Simulation summary

Compound  Space group  Method  Volume [Å³ per atom]  experiment
orthorhombic WReB4  Pmmn  r²SCAN  9.3  -
Sc12C5S7  P-31m  r²SCAN  15.7  -
hexagonal ordered CsW1.5Mo1.5Te1.5Se1.5  P-6  r²SCAN+rVV10  27.6  -
triclinic ZrMo8O26  P-1  rev-vdW-DF2  14.3  -
KAlV3O8  Cm  r²SCAN+U  10.8  -
rhombohedral SrRhAl4Si2  R-3m  r²SCAN  20.2  -
orthorhombic Mg5WC4  Pmmn  r²SCANh  13.7  -
Re2GaGe2Si  P4mm  r²SCAN  14.2  -
CsCl-type LiAg  Pm-3m  r²SCAN  15.5  volume 15.90 Å³/atom (diffraction)
rhombohedral GeAs2Te4  R-3m  r²SCAN+D4  27.6  -
hexagonal Cr3Os7C2  P-6m2  r²SCAN  12.0  -
TlOs2O2Br4  Cmmm  r²SCAN+rVV10  23.2  -
hexagonal TaBeSi  P63/mmc  r²SCAN  12.7  -
RbCu3Se2  R-3m  r²SCAN+rVV10  22.2  -
orthorhombic alumina  Cmc21  r²SCAN  13.1  Al2O3 (R-3c): volume 8.47 Å³/atom (diffraction)
trigonal Nb4C3S2  P-3m1  r²SCAN+rVV10  13.7  -
hexagonal Hf8S  P-62m  GGA-PBEsol  20.3  -
cubic Ir3Sn3Ge4  Im-3m  r²SCAN  18.4  -
tetragonal TaNb2HO3  P4/mmm  r²SCAN  10.8  -
tetragonal SiSF8  P-4  HSE06+D3  17.3  -
orthorhombic LiAg2SbSeS3  Pmn21  r²SCAN  24.3  -
monoclinic Sc3Ge2SbTe8  Cm  r²SCAN+rVV10  29.7  -
Ca6NiIn  P21/m  r²SCAN  33.7  -
TlSe-type thallium indium disulfide  -  r²SCAN  26.1  TlInS2 (P63/mmc): volume 23.43 Å³/atom (diffraction)